DFT results

Compound, Symmetry, Theory, Bulk modulus [GPa], measured
Ta2IrAl, Pmmm, PET-OMat-S (machine-learned potential), 205, -
Sn3Ge7C2, Cm, PET-OMAD-S (machine-learned potential), 73, -
AgAuPdSn, Pm, PET-OMat-S (machine-learned potential), 97, -
zinc-blende CdSe, -, PBEsol, 53, CdSe (P63mc): bulk modulus 53 GPa
Hf2TaNbC4, I4/mmm, PET-OMAD-S (machine-learned potential), 260, -
fcc Pt, -, PBE, 246, bulk modulus 278.3 GPa (fcc)
Cu2SeP, R-3m, MACE-MPA-0 (machine-learned potential), 89, -
Pb3CdS4, R-3m, PET-MAD-S 1.6 (machine-learned potential), 61, -
NiCd3, Pm-3m, r2SCAN, 92, -
In3Sb2As, P3m1, PBE, 40, -
GaAlP2, P3m1, PBEsol, 86, -
cristobalite-type BAsO4, I-4, PET-OMat-S (machine-learned potential), 53, "bulk modulus 49 GPa (powder, high-pressure X-ray diffraction)"